Computed values

Formula & Symmetry & System & experiment & Functional & Remark & Result \\
\hline
hafnium triselenide & #63 & +1% (010) biaxial strain, out-of-plane dimension fixed & - & HSE06+D3 & - & theoretical smallest direct gap 1.284 eV; energy relative to the unstrained cell 1.909 meV/atom; mean in-plane stress, positive in tension 1.320 GPa \\
Mg$_2$SrUO$_6$ & #148 & - & - & HSE06 & - & theoretical band gap 4.08 eV \\
Pt$_2$AgAuGa$_4$ & #6 & - & - & r2SCAN & - & formation energy -0.42 eV per atom \\
copper(II) oxide & #225 & - & CuO (C2/c): volume = 10.11 Å³/atom (diffraction) & LDA+U & - & volume 8.5 Å³ per atom \\
Pd$_5$Mg & #189 & - & - & r2SCAN & - & bulk modulus 155 GPa \\
orthorhombic lanthanum tantalate & - & +3% [100] uniaxial strain, lateral dimensions fixed & - & PBEsol & - & energy relative to the unstrained cell 13.93 meV/atom; uniaxial stress, positive in tension 10.91 GPa \\
15R-zinc(II) sulfide & - & - & ZnS (phase not stated): hole mass = 0.58 m_e (300 K, zincblende and wurtzite not distinguished) & r2SCAN & - & hole mass (harmonic mean over directions) 0.444 m_e \\
In2Ga2Al2SbN5 & C2 & - & - & r2SCAN & - & volume 14.6 Å³ per atom \\
Y$_2$Mn$_3$FeSi$_4$ & #115 & - & - & r2SCAN & - & density of states within about 0.2 eV of the Fermi level 0.570 states/eV per atom; spin polarisation near the Fermi level -2.39 %; largest spin moment on one atom 2.797 μB \\
magnesium hexafluorozirconate & #123 & P4/mmm ordered phase, 67% dissimilar pairs & - & MACE-MPA-0 (machine-learned potential) & - & volume 17.0 Å³ per atom \\
LaPdPb$_2$ & #63 & - & - & vdW-DF & doubtful: it includes the strain energy of another functional's geometry & formation energy -0.38 eV per atom \\
ReCr$_5$ & #65 & - & - & mBEEF & - & volume 11.6 Å³ per atom \\